Computed values

According to r2SCAN, CrFe2Rh in I4/mmm has a μ_Cr of -3.09 Bohr magnetons, a μ_Fe of 2.99 Bohr magnetons and a μ_Rh of 0.43 Bohr magnetons. According to r2SCAN, Ba2Cu2CrF12 in P-1 has a μ_Cu of 0.93 Bohr magnetons and a μ_Cr of -2.10 Bohr magnetons. According to r2SCAN, MnFeGe in P-3m1 has a μ_Fe of 1.99 Bohr magnetons. At the r2SCAN level, Fe6SnSi in P4/mmm shows a μ_Sn of -0.08 Bohr magnetons and a μ_Si of -0.09 Bohr magnetons. According to r²SCAN+U, Ca2NiPtO6 in C2/m has a μ_Ni of 1.56 Bohr magnetons and a μ_Pt of -0.48 Bohr magnetons. At the r²SCAN+rVV10 level, UHf2S6 in C2/m shows a μ_U of 1.84 Bohr magnetons. According to r2SCAN, ZrMn4Al8 in I4/mmm has a μ_Zr of -0.33 Bohr magnetons and a μ_Mn of 2.66 Bohr magnetons. At the r²SCAN+rVV10 level, 3R-NbSe2 in R3m shows a μ_Nb of 0.54 Bohr magnetons. According to r2SCAN, gamma′-Ni3Al in Pm-3m has a μ_Ni of 0.36 Bohr magnetons and a μ_Al of -0.03 Bohr magnetons. In experiments on it, the ordered moment is 0.075 μB (cubic Cu3Au type (L1_2), for Ni, magnetisation).